DFT results

Sc2In3Ga3O12 (space group R3) / MACE-MPA-0 (machine-learned potential) / second-order elastic constant C44: 61.53 GPa / Hill-averaged Poisson ratio: 0.318 / vL (polycrystal): 6.470 km/s / transverse wave speed cT in a polycrystalline solid: 3.345 km/s / Debye temperature from elastic constants: 491.6 K
cubic Ag2O, -0.8% biaxial strain parallel to (110) / MACE-MPA-0+D3(BJ) (machine-learned potential) (remark: without LO-TO splitting) / ω_max(Γ): 524 cm-1 [lab value: unstrained Ag2O (Pn-3m): highest zone-centre phonon = 540 cm⁻¹ (powder, 300 K, far-infrared absorption)]